Calculated properties

When HfTiO4 (space group P63) is calculated with PBE+U, the calculated band gap is 4.42 eV. Experiment gives HfTiO4 (orthorhombic, Pbcn) an optical gap of 3.42 eV (film, annealed, indirect allowed transition, XPS Hf:Ti 0.38:0.62, optical absorption).

We ran DFT (LDA) on BaSr2Sn3O9 (space group P4/mmm) and found that its calculated band gap is 1.01 eV.

We ran hybrid DFT (HSE06) on rhombohedral MoAsF (space group No. 160) and found that its calculated band gap is 1.87 eV.

When tetragonal K₂SrH₂Cl₂ (space group No. 123) (pressurized to 4 GPa) is calculated with LDA+SOC, the calculated band gap is 2.21 eV.

We ran revPBE+D3(BJ) on 1T-SnSe2 (space group P-3m1) (+1.5% uniaxial strain along [1-100]) (remark: doubtful: the gap is so narrow that the bands may be crossed or inverted) and found that its calculated band gap is 0.05 eV. As measured, unstrained SnSe2 (P-3m1) has a band gap of 1.0 eV.

When orthorhombic PbSi₂Ge₃ (space group No. 21) (+3% biaxial strain parallel to (010)) is calculated with DFT-PBE, the calculated band gap is 0.00 eV.

We ran DFT-PBEsol on monoclinic CoPdSi₂ (space group No. 4) (+3% biaxial strain parallel to (100)) and found that its calculated band gap is 0.00 eV.

We ran r2SCAN+rVV10 on CuAu-ordered Ga₂AsSb (space group No. 115) (uniaxially strained by +4.5% along [001], zero transverse strain) and found that its calculated band gap is 0.00 eV. When unstrained GaAs0.5Sb0.5 (alloy, F-43m) is measured, the band gap is 0.81 eV.

We ran AM05 on trigonal PbZnSSe (space group No. 156) and found that its calculated band gap is 0.77 eV.

When tetragonal ScNbO₄ (space group No. 115) is calculated with GW (G₀W₀@PBE), the calculated band gap is 3.00 eV. In experiments on ScNbO4 (monoclinic wolframite-type, P2/c), the band gap is 4.8 eV (powder, UV-vis diffuse reflectance).

We ran r2SCAN+rVV10 on tetragonal Ni₂Cu₂N (space group No. 123) (uniaxially strained by +1.6% along [110], zero transverse strain) and found that its calculated band gap is 0.00 eV.

When GeBi2Sb2S7 (space group P3m1) is calculated with HSE06@PBE, the calculated band gap is 0.89 eV.

We ran DFT-PBE on orthorhombic Ca₃CdO₄ (space group No. 65) (uniaxial strain ∥ [100]: -0.5%) and found that its calculated band gap is 2.76 eV.

We ran TPSS on Ti2Pd3 (space group Cmcm) and found that its calculated band gap is 0.00 eV.

When 3R-MoS2 (space group R3m) (+2.4% uniaxial strain along [11-20], other dimensions held) is calculated with GW (G₀W₀@PBE), the calculated band gap is 1.13 eV.

We ran PBE0 on Rb3K3Ag2O2 (space group Pmmm) and found that its calculated band gap is 1.75 eV.